Computed values

Q: What does Boltzmann equation in r2SCAN give for Mg₅VN₅ (space group Pbcm)?
A: The fractional contribution of intermode tunnelling to κ_ph at T = 300 K from the phonon Boltzmann equation in r2SCAN is 19.73 %, the highest-to-lowest directional ratio of lattice thermal conductivity κ_l at 300 K obtained by solving the BTE with r2SCAN force constants is 1.37, the lattice thermal conductivity along the least conductive direction at 300 K (BTE, r2SCAN) is 4.23 W/m-K, the mean fractional phonon linewidth ⟨Γ/ω⟩ at T = 300 K from r²SCAN is 1.9 % and the mean phonon thermal conductivity at 300 K calculated with the r2SCAN functional is 5.07 W/m-K.

Task: estimate the DFT-r2SCAN result for Nb2Ni3Ga (space group P63/mmc).
Answer: theoretical density 8.96 g/cm³, signed distance to the hull of all other phases (positive above) 23 meV atom⁻¹, atomisation energy per atom 5.28 eV atom⁻¹ and total density of states (TDOS) at E_F 0.90 per eV per atom

Q: What does DFT-r2SCAN give for Fe10GaAl5 (space group I422)?
A: The atomic volume is 12.6 Å^3/atom.

Task: estimate the r2SCANh result for Ga₂GeSe (space group I4̄2d).
Answer: formation enthalpy -0.37 eV atom⁻¹

Q: What does DFT-r2SCAN give for Zr2SiSb3 (space group P-4m2)?
A: The theoretical density is 7.18 g/cm³, the signed distance to the hull of all other phases (positive above) is 13 meV atom⁻¹, the atomisation energy per atom is 4.58 eV atom⁻¹ and the total density of states (TDOS) at E_F is 0.27 per eV per atom.

Task: estimate the DFT-r2SCAN result for MnSnSb (space group Fmmm).
Answer: atomic volume 21.7 Å^3/atom

Q: What does DFT-HSE06 give for CdAl₄P₄Se (space group R3m)?
A: The calculated E_g (direct) is 3.09 eV, the theoretical density is 3.22 g/cm³ and the signed distance to the hull of all other phases (positive above) is 37 meV atom⁻¹.

Q: What does Boltzmann equation in r2SCAN+U give for CaLaMnNbO₆ (space group Pc)?
A: The κ_C/(κ_P + κ_C) at T = 300 K (r2SCAN+U phonon BTE) is 24.75 % and the r2SCAN+U BTE mode-averaged phonon linewidth normalized by frequency at 300 K is 3.89 %.

Task: estimate the r2SCANh result for Ca3In2O6 (space group Pmc21).
Answer: formation enthalpy -2.58 eV atom⁻¹

Task: estimate the r2SCAN+DMFT at 600 K with no U on the anions result for Ti3GeN2 (space group P63/mmc).
Answer: DMFT optical spectral weight below 0.5 eV relative to band theory 102 %, daylight transmittance of a 10 nm film of the metal from dynamical mean-field theory 28 %, solar absorptance α_s of a planar surface (DMFT) 34.7 %, optical absorption coefficient α at λ = 5000 nm (DMFT) 33.2 per μm, DMFT reflectance at 5000 nm 89 % and paramagnetic gap from the DMFT optics calculation 0.0 eV

Q: What does DFT-r2SCAN give for the (010) Y₃Pt₄Ge₆ surface (space group P2₁/m)?
A: The E_surf is 1.18 J/m^2.

Task: estimate the Eliashberg theory (on r2SCAN's linear response, with PBEsol's spin-orbit correction) result for Ba3OTe (space group Pm-3m).
Answer: ξ_0 (clean limit, r2SCAN + any SOC correction) 208 nm, product λ⟨ω²⟩ of EPC constant and mean square phonon frequency in r2SCAN, with any SOC correction 89 meV² and ω_log (r2SCAN, with any SOC correction) 7.8 meV

Task: estimate the DFT-r2SCAN result for InGeSe (space group R-3m).
Answer: theoretical density 5.23 g/cm³, signed distance to the hull of all other phases (positive above) 5 meV atom⁻¹ and atomisation energy per atom 3.38 eV atom⁻¹

Task: estimate the r2SCAN with the gap of HSE06, with independent particles result for pyrochlore Y2Ti2O7 (space group Fd-3m).
Answer: maximum principal long-wavelength index of refraction 2.18 and single-oscillator energy E_0 8.1 eV

Task: estimate the DFT-r2SCAN result for Li₂SnS₃ (space group Cc).
Answer: largest eigenvalue of κ_lat (r2SCAN, phonon BTE, T = 300 K) 8.08 W/m-K

Q: What does DFT-r2SCAN give for the (105) NaGd₄S₅ surface (space group Immm)?
A: The E_surf is 0.64 J/m^2.

Q: What does HSEsol give for tetragonal chalcocite (Cu₂S)?
A: The calculated band gap is 1.62 eV.
When Cu2S (phase not stated) is measured, the band gap is 1.2 eV.

Task: estimate the TASK result for Ca3Ge9B36C (space group R3m).
Answer: calculated energy difference ΔE_g between the smallest direct and fundamental band gaps in TASK 0.26 eV

Q: What does G₀W₀@r2SCAN give for fluorite CdF₂ (space group Fm3̄m)?
A: The calculated direct–fundamental quasiparticle gap difference (G₀W₀, electron–hole interaction neglected) is 0.69 eV.

Q: What does DFT-r2SCAN give for Hf₄RhHg (space group P4/mmm)?
A: The atomic volume is 20.1 Å^3/atom.

Task: estimate the DFT-r2SCAN result for Ca₃RhGa₃ (space group Imm2).
Answer: formation enthalpy -0.58 eV atom⁻¹

Q: What does r2SCAN+rVV10 give for the (102) KInSe₂ surface (space group I4̄2d)?
A: The E_surf is 0.46 J/m^2.

Task: estimate the Boltzmann equation in PET-OMat, on a structure that the potential relaxed and DFT didn't result for KNiIO₆ (space group P312) (temperature: 300).
Answer: average lattice thermal conductivity at 300 K from the Boltzmann transport equation with a machine-learned potential 6.72 W/m-K, lattice thermal conductivity along the most conductive direction at 300 K from the Boltzmann transport equation with a machine-learned potential 9.45 W/m-K, Boltzmann-transport lattice thermal conductivity κ_l along the poorest-conducting direction at 300 K from a machine-learned force field 1.26 W/m-K, lattice thermal conductivity anisotropy ratio κ_max/κ_min at 300 K (BTE, machine-learned potential) 7.48, isotropic average of κ_l at 300 K in the absence of isotopic disorder (MLFF-based Boltzmann transport calculation) 6.79 W/m-K and avg. phonon linewidth/frequency (300 K, BTE, ML potential) 1.10 %

Q: What does AMSET without the carriers' screening of phonons (r2SCAN's bands fitted to HSE06's, with spin-orbit coupling) give for CsKTe (space group P4/nmm)?
A: The Fröhlich scattering fraction for holes in the impurity-free crystal at 600 K is 98 %, the best-to-worst-axis S²σ ratio at 600 K from AMSET, at the hole concentration that maximises the best-axis S²σ is 11.3, the maximum p-type power factor along the best axis at 600 K from AMSET is 1.3 μW/(cm K²), the AMSET electrical conductivity at 600 K for a hole concentration of 10¹⁹ cm⁻³ is 2 S/cm and the AMSET-calculated mobility at 600 K for a hole concentration of 10¹⁹ cm⁻³ is 1 cm²/Vs.

Task: estimate the r2SCAN+U result for SrMgV(PO₄)₂ (space group P1̄) (remark: without scattering by spins).
Answer: BTE-calculated LTC along the a axis at 300 K using r2SCAN+U 3.03 W/m-K, b-axis κ_L at 300 K from the phonon BTE with r2SCAN+U 2.25 W/m-K, phonon thermal conductivity in the c direction at 300 K from the BTE with r2SCAN+U force constants 2.43 W/m-K, lattice thermal conductivity along the most conductive direction at 300 K (BTE, r2SCAN+U) 3.19 W/m-K and average κ_L at 300 K without isotope scattering (r2SCAN+U, phonon BTE) 2.60 W/m-K

Q: What does r2SCAN's bands fitted to HSE06's (with spin-orbit coupling) give for Sr₃(BO₃)As (space group P6₃/mmc)?
A: The bandgap of the input band structure (HSE06 with SOC) is 2.80 eV.

Q: What does DFT-r2SCAN give for La3SbSe2 (space group Immm)?
A: The ratio of the second-largest to the largest principal plasma energy is 0.98, the α_sol (flat surface) is 58 %, the visible light transmittance of a film 10 nm thick is 60 %, the plasmonic quality factor −ε_1/ε_2 at 633 nm is 0.00, the reflectance R at λ = 633 nm is 21 % and the reflectance difference between polarizations at 633 nm is 5 points.

Q: What does r2SCAN+rVV10 give for parkerite-type Ni₃Bi₂Se₂?
A: The magnetic moment is 0.00 μ_B/atom.

Task: estimate the vdW-DF-cx result for NdAl₂Ge₂ (space group P3̄m1).
Answer: atomic volume 21.4 Å^3/atom
Experimentally, NdAl2Ge2 (P-3m1) has a volume of 21.57 Å³/atom (diffraction).

Q: What does DFT-r2SCAN give for Y₂AuSn (space group Amm2)?
A: The formation enthalpy is -0.91 eV atom⁻¹.

Q: What does DFT-HSE06 give for SnGe₂O₆ (space group C2/c)?
A: The atomic volume is 13.4 Å^3/atom.

Q: What does DFT-r2SCAN give for the (001) TiWCu surface (space group P4/nmm)?
A: The E_surf is 2.14 J/m^2.